| Formula | Space group | System | Functional | Remark | Result | experimental value |
|---|---|---|---|---|---|---|
| KNdSe<sub>2</sub> | R-3m | - | TASK | - | maximum site-projected spin moment 3.041 μB | - |
| SrMoF6 | C2/m | +0.75% biaxial strain in the (100) plane | hybrid DFT (HSE06) | - | maximum site-projected spin moment 1.256 μB | - |
| FeAuF<sub>6</sub> | R-3 | - | LDA+U | - | maximum site-projected spin moment 4.138 μB | - |
| ScFeO<sub>3</sub> | Amm2 | - | mBEEF | not the ground state | maximum site-projected spin moment 4.102 μB | ScFeO3 (R3c): ordered moment 3.71 μB (for Fe, 5 K, neutron powder diffraction) |
| RuCoPbO6 | P312 | - | hybrid DFT (HSE06) | - | maximum site-projected spin moment 1.774 μB | - |
| Zr3MoS4Se2Te2 | P1 | - | HSE06+D3(BJ) | - | maximum site-projected spin moment 1.364 μB | - |
| Ca<sub>2</sub>VO<sub>3</sub> | Immm | - | r2SCAN+D3(BJ) | - | maximum site-projected spin moment 2.320 μB | - |
| manganese selenide | Cmc2<sub>1</sub> | - | B3PW91 | - | maximum site-projected spin moment 4.354 μB | - |
| Cd<sub>2</sub>MnS<sub>3</sub> | P6<sub>3</sub>mc | biaxial ε<sub>∥</sub> = +2%, (11-20) plane | DFT (r2SCAN) | not the ground state | maximum site-projected spin moment 4.456 μB; elastic strain energy 4.989 meV/atom; avg. in-plane stress (+ = tension) 1.679 GPa | - |
| Mn<sub>3</sub>MgSeSTe<sub>2</sub> | Pm | - | AM05+U+SOC | not the ground state | maximum site-projected spin moment 4.591 μB; maximum absolute local orbital moment 0.008 μB | - |
| Fr<sub>2</sub>MoCuI<sub>6</sub> | Fm-3m | P = 0.5 GPa | DFT (r2SCAN) | not the ground state | maximum site-projected spin moment 2.588 μB | - |
| wolframite-type nickel molybdate | P2/c | ε<sub>biax</sub> = -3% in the (001) plane, all other strains zero | r2SCAN+rVV10 | not the ground state | maximum site-projected spin moment 1.596 μB; elastic strain energy 24.72 meV/atom; avg. in-plane stress (+ = tension) -13.73 GPa | unstrained NiMoO4 (C2/m): ordered moment 1.62 μB (for Ni, 1.5 K, neutron powder diffraction) |
| BaSrLaRuO<sub>6</sub> | R3 | - | rev-vdW-DF2 | not the ground state | maximum site-projected spin moment 1.949 μB | - |
| SrVF<sub>6</sub> | R-3m | biaxial ε<sub>∥</sub> = +1%, (11-20) plane | DFT (PBEsol) | - | maximum site-projected spin moment 0.813 μB; elastic strain energy 0.413 meV/atom; avg. in-plane stress (+ = tension) 0.484 GPa | - |
| Ba2OsInO6 | Fm-3m | - | PBEsol+SOC | not the ground state | maximum site-projected spin moment 1.738 μB; maximum absolute local orbital moment 0.144 μB | - |
| Cs<sub>2</sub>MoF<sub>5</sub> | P4/mmm | biaxial ε<sub>∥</sub> = -1.5%, (001) plane | r2SCANh | not the ground state | maximum site-projected spin moment 2.573 μB | - |
| EuMnSbF | Pmmn | - | DFT (PBEsol) | - | maximum site-projected spin moment 6.670 μB | - |
| CaMnCr<sub>4</sub>Se<sub>8</sub> | F-43m | ε_[111] = +0.5%, uniaxial | HLE16 | - | maximum site-projected spin moment 4.523 μB | - |
| NaVI<sub>3</sub> | P6<sub>3</sub>/mmc | - | hybrid DFT (HSE06) | not the ground state | maximum site-projected spin moment 2.805 μB | - |
| SrRuTeO<sub>6</sub> | P312 | P = 10 GPa | DFT (PBEsol) | - | maximum site-projected spin moment 1.206 μB | - |
| Mn2Hg2STe3 | R3m | - | hybrid DFT (HSE06) | - | maximum site-projected spin moment 4.573 μB | - |
| TiV<sub>2</sub>MoO<sub>6</sub> | R3 | biaxial ε<sub>∥</sub> = +1.2%, (11-20) plane | DFT (r2SCAN) | doubtful | maximum site-projected spin moment 1.729 μB; elastic strain energy 2.682 meV/atom; avg. in-plane stress (+ = tension) 3.420 GPa | - |
| Na2MnSnCl6 | R3 | - | PBEsol+SOC | - | maximum site-projected spin moment 4.427 μB; maximum absolute local orbital moment 0.004 μB | - |
| nickel metasilicate | R-3 | -2.25% [0001] uniaxial strain, lateral dimensions fixed | DFT (r2SCAN) | - | maximum site-projected spin moment 1.675 μB; elastic strain energy 5.607 meV/atom; uniaxial tensile stress (negative in compression) -9.316 GPa | - |
| Fe<sub>2</sub>CuAl<sub>3</sub> | P4/mmm | - | DFT (r2SCAN) | doubtful: the run may have ended in a false, metastable or unconverged electronic or spin state | maximum site-projected spin moment 0.000 μB | - |
| rhombohedral bismuth ferrite | - | biaxial ε<sub>∥</sub> = -3%, (0001) plane | LAK | - | maximum site-projected spin moment 4.005 μB | unstrained BiFeO3 (R3c): ordered moment 3.8 μB (for Fe, approximate) |
| Mg<sub>2</sub>NiO<sub>3</sub> | Immm | - | PBEsol+U | - | maximum site-projected spin moment 1.748 μB | - |
| RuAlCl6 | R-3m | +2% uniaxial strain along [0001] | PBEsol+SOC | not the ground state | maximum site-projected spin moment 0.724 μB; maximum absolute local orbital moment 0.732 μB | - |
| MoN<sub>2</sub>F<sub>4</sub> | P-1 | ε_[100] = +0.8%, uniaxial | rMS-RPBEl | - | maximum site-projected spin moment 1.744 μB | - |
| AuO<sub>2</sub>F<sub>6</sub> | P-1 | P = 1 GPa | r2SCAN+D3(BJ) | - | maximum site-projected spin moment 0.338 μB | - |
| AgCuF<sub>6</sub> | R-3 | ε<sub>biax</sub> = +2.4% in the (11-20) plane, all other strains zero | DFT (PBEsol) | - | maximum site-projected spin moment 0.558 μB; avg. in-plane stress (+ = tension) 1.986 GPa | - |
| NiZrO<sub>3</sub> | R-3 | biaxial ε<sub>∥</sub> = +1%, (10-10) plane | DFT (PBEsol) | - | maximum site-projected spin moment 1.561 μB; elastic strain energy 1.467 meV/atom; avg. in-plane stress (+ = tension) 2.115 GPa | - |